HfMoN2 in P-6m2 | SevenNet-0 (machine-learned potential) (remark: without LO-TO splitting) | ω_max(Γ) 681 cm-1
RuO2 in P4_2/mnm | DFT-PBEsol (remark: without LO-TO splitting) | ω_max(Γ) 715 cm-1 [experiment: highest zone-centre phonon 716 cm⁻¹ (rutile, single crystal, B2g, highest of Raman-active modes only, Raman scattering)]
InScN2 in R3m | DFT-PBE (remark: without LO-TO splitting) | ω_max(Γ) 571 cm-1
wurtzite ZnO, at 4 GPa | DFT-PBEsol (remark: without LO-TO splitting) | ω_max(Γ) 554 cm-1 [experiment: ZnO (P63mc): highest zone-centre phonon 552 cm⁻¹ (the silent B1 mode, at 10 K, by inelastic neutron scattering, on a single crystal)]
C in Fd-3m | RPBE (remark: without LO-TO splitting) | ω_max(Γ) 1279 cm-1 [experiment: highest zone-centre phonon 1332 cm⁻¹ (diamond, single crystal, Raman)]
ZnAgSb in F-43m | DFT-PBEsol (remark: without LO-TO splitting) | ω_max(Γ) 149 cm-1
VNb in Pm-3m | DFT-r2SCAN (remark: without LO-TO splitting) | ω_max(Γ) 242 cm-1
TaSb2 in C2/m | PET-OMAD-S (machine-learned potential) (remark: without LO-TO splitting) | ω_max(Γ) 221 cm-1
cubic AlSb | PET-OMAD-S (machine-learned potential) (remark: without LO-TO splitting) | ω_max(Γ) 309 cm-1 [experiment: highest zone-centre phonon 319 cm⁻¹ (infrared reststrahlen reflectivity)]
NbTaRuC in P-6m2 | PET-MAD-S 1.6 (machine-learned potential) (remark: without LO-TO splitting) | ω_max(Γ) 589 cm-1
ScInGaN3 in P3m1 | DFT-PBE (remark: without LO-TO splitting) | ω_max(Γ) 607 cm-1
WC-type MoC, at 2.5 GPa | PET-OMAD-S (machine-learned potential) (remark: without LO-TO splitting) | ω_max(Γ) 597 cm-1
B2 ScRu in Pm-3m | DFT-PBE (remark: without LO-TO splitting) | ω_max(Γ) 209 cm-1
cubic Laves phase SrIr2 | DFT-PBEsol (remark: without LO-TO splitting) | ω_max(Γ) 197 cm-1
VWCO in R3m | PET-MAD-S 1.6 (machine-learned potential) (remark: without LO-TO splitting) | ω_max(Γ) 715 cm-1
Ga3Pt in Pm-3n | DFT-PBEsol (remark: without LO-TO splitting) | ω_max(Γ) 287 cm-1
InAl2P2N in I-4m2 | PET-OMAD-S (machine-learned potential) (remark: without LO-TO splitting) | ω_max(Γ) 483 cm-1
TiNbMoAl in F-43m | DFT-r2SCAN (remark: without LO-TO splitting) | ω_max(Γ) 334 cm-1
defect chalcopyrite ZnGa2Te4 | DFT-PBEsol (remark: without LO-TO splitting) | ω_max(Γ) 214 cm-1
B2 MgAg, +4.5% biaxial strain in the (001) plane, other dimensions held | DFT-r2SCAN (remark: without LO-TO splitting) | ω_max(Γ) 172 cm-1
L21 ScPd2Ga | PET-OMAD-S (machine-learned potential) (remark: without LO-TO splitting) | ω_max(Γ) 234 cm-1
TiMo3 in Cmmm | DFT-PBEsol (remark: without LO-TO splitting) | ω_max(Γ) 259 cm-1
Ru2RhPt in I4/mmm | DFT-r2SCAN (remark: without LO-TO splitting) | ω_max(Γ) 220 cm-1
β-Sn, at 4.5 GPa | PBE+D3(BJ) (remark: without LO-TO splitting) | ω_max(Γ) 150 cm-1 [experiment: Sn (β-Sn, I41/amd) at ambient pressure: highest zone-centre phonon 132.5 cm⁻¹ (Γ5 mode, neutron scattering)]